compound & symmetry & experimental value & method & result \\
\hline
tetragonal LiZnPS$_4$ (lithium zinc thiophosphate) & I$\bar{4}$ & - & HSE06 hybrid DFT & calculated direct gap E$_g$^dir 4.30 eV \\
tetragonal Hg4 Sn1 Sr2 Tl1 & P4/mmm & - & r2SCAN meta-GGA & calculated band gap E$_g$ 0.00 eV \\
cubic Ga1 Li2 Rh1 & F$\bar{4}$3m & volume = 13.72 Å³/atom (diffraction) & DFT (PBE) & atomic volume 13.5 Å³ per atom \\
WSe3Br6 & P-1 & - & HSE06 hybrid DFT & calculated band gap E$_g$ 0.44 eV \\
tetragonal Cu1 Fe1 La1 O5 Sr1 & P4mm & - & r2SCAN+U & maximum local moment m$_{max}$ 3.69 Bohr magnetons; saturation magnetization 0.00 T; energy advantage of parallel spin alignment over the best alternative arrangement -124 meV per magnetic atom \\
monoclinic Au2 O2 Pb1 & C2/c & - & r2SCAN meta-GGA & atomic volume 18.0 Å³ per atom \\
trigonal Cl6 Cr1 Cs1 V1 & P3m1 & - & r2SCAN+U+rVV10 & maximum local moment m$_{max}$ 2.66 Bohr magnetons; saturation magnetization 0.00 T; energy advantage of parallel spin alignment over the best alternative arrangement -83 meV per magnetic atom \\
orthorhombic Cu5 O8 Pb2 & Imm2 & - & r2SCAN meta-GGA & atomic volume 13.7 Å³ per atom \\